{"compound": "PdAuIn4 intermetallic", "space_group": "P4/mmm", "system": "neutral B_i, 24-atom cell, from the pure elements", "method": "PET-MAD-S 1.6 (machine-learned potential)", "defect formation energy [eV]": 2.53}
{"compound": "ZrTi2Fe3 intermetallic", "space_group": "P4/mmm", "system": "neutral V_Fe (next to 6 Fe, 4 Ti and 4 Zr), 54-atom cell", "method": "HLE17", "remark": "doubtful", "density of states within about 0.4 eV of the Fermi level [states/eV per atom]": 0.612}
{"compound": "Ga7P5Sb2", "space_group": "Cm", "system": "In substituting for Ga (site 3 of 7), 1 in 21", "method": "HSE06", "calculated widest gap near the Fermi level [eV]": 0.526, "calculated gap between filled and empty levels [eV]": 0.526}
{"compound": "strontium yttrium oxide", "space_group": "Cmcm", "system": "Ba_Sr, 1 in 4", "method": "HSE06", "calculated widest gap near the Fermi level [eV]": 4.636, "calculated gap between filled and empty levels [eV]": 4.636, "lab value": "undoped SrY2O4 (Pnma): band gap 6.1 eV (vacuum-ultraviolet reflectance)"}
{"compound": "Ir4Co8NiPt intermetallic", "space_group": "C2", "method": "vdW-DF2", "net moment [μB/atom]": 0.73}
{"compound": "tantalum niobium tungsten sulfide Ta2NbWS8", "space_group": "P3m1", "system": "Sb_Ta (site 2 of 2), 1 in 6", "method": "MACE-MPA-0 (machine-learned potential)", "remark": "doubtful: it includes the strain energy of another functional's geometry", "substitution energy [eV]": 4.34}
{"compound": "Ba3Mg2Cu2Sb4", "space_group": "P-3m1", "system": "Sr substituting for Ba (12-fold site), 1 in 12", "method": "MS-B86bl", "calculated widest gap near the Fermi level [eV]": 0.226, "calculated gap between filled and empty levels [eV]": 0.226}
{"compound": "Mg3Ag3Sn intermetallic", "space_group": "P63/m", "method": "r²SCAN", "lattice constant a [Å]": 8.104, "lattice constant c [Å]": 4.794}
{"compound": "Pb3SnS3Se", "space_group": "R3m", "system": "(11-20) surface, 10.4 Å film", "method": "r²SCAN", "remark": "doubtful: the cell's symmetry or starting geometry may have kept it from a lower structure", "electron affinity [eV]": 3.67}
{"compound": "ordered InP0.25As0.5Sb0.25", "space_group": "I-42m", "method": "PBEsol", "remark": "without LO-TO splitting", "top optical phonon [cm-1]": 305}
{"compound": "AsS2", "space_group": "P21", "system": "Si_S (site 1 of 8), 1 in 16", "method": "HSE06+D3", "lattice constant a [Å]": 7.128, "lattice constant b [Å]": 10.24, "lattice constant c [Å]": 8.090, "mean distance from the doped site to its 2 nearest neighbours [Å]": 2.419, "change in volume per atom [%]": -0.802}
{"compound": "ordered In3Se1.5S2.5", "space_group": "Cm", "method": "r²SCAN", "transverse speed of sound in a polycrystal [km/s]": 1.353, "elastic Debye temperature [K]": 155.6}
{"compound": "MgZn2Cd3S2Se4", "space_group": "Cm", "method": "HSE06", "volume [Å³/atom]": 25.3}
{"compound": "FeCo5Al6", "space_group": "Cmmm", "system": "neutral Fe-on-Co antisite (site 2 of 3), 36-atom cell", "method": "LDA", "density of states within about 0.4 eV of the Fermi level [states/eV per atom]": 0.578}
{"compound": "LiRhS2", "space_group": "P-3m1", "method": "PBEsol", "lowest optical phonon at the zone centre (negative if imaginary) [cm⁻¹]": 191.9}
{"compound": "Au2In6Sn", "space_group": "P-3m1", "method": "r²SCAN", "energy of formation [eV/atom]": -0.19}
{"compound": "CuAgSnS2Se", "space_group": "P21", "method": "PBEsol", "energy of mixing from Ag2SnS2Se and Cu2SnS2Se in the Cmc21 structure [meV/atom]": -1.349}
{"compound": "Cr4AuGeC2", "space_group": "P-6m2", "system": "Sb_Cr (site 2 of 2), 1 in 16", "method": "PET-OMat-S (machine-learned potential)", "substitution energy [eV]": 2.75}
{"compound": "cerium(III) sulfide", "space_group": "Pnma", "method": "r²SCAN", "net moment [μB/atom]": 0.38}
{"compound": "Pd3Ni", "space_group": "I4/mmm", "system": "(100) surface, 5.7 Å film", "method": "HSE06", "remark": "doubtful: it includes the strain energy of another functional's geometry", "surface energy [J/m2]": 1.26}
{"compound": "magnesium lanthanum nickel antimonide MgLa2Ni4Sb3", "space_group": "P-4m2", "system": "neutral V_La, 30-atom cell, from the pure elements", "method": "HSE06", "remark": "doubtful: it includes the strain energy of another functional's geometry", "defect formation energy [eV]": 4.27}
{"compound": "Rh4CoNi4 intermetallic", "space_group": "I4/mmm", "system": "(100) facet, 7.6 Å film", "method": "PBEsol", "remark": "doubtful", "density of states within about 0.2 eV of the Fermi level [states/eV per atom]": 1.629, "largest spin moment on one atom [μB]": 1.840}
{"compound": "ordered In0.75Al0.25As", "space_group": "Pm", "system": "Ge_Al (site 1 of 2), 1 in 4", "method": "r²SCAN+D3(BJ)-ATM", "remark": "doubtful", "substitution energy [eV]": 1.58}
{"compound": "CsCO3", "space_group": "R-3c", "method": "BEEF-vdW", "remark": "doubtful: it includes the strain energy of another functional's geometry", "energy of formation [eV/atom]": -1.46}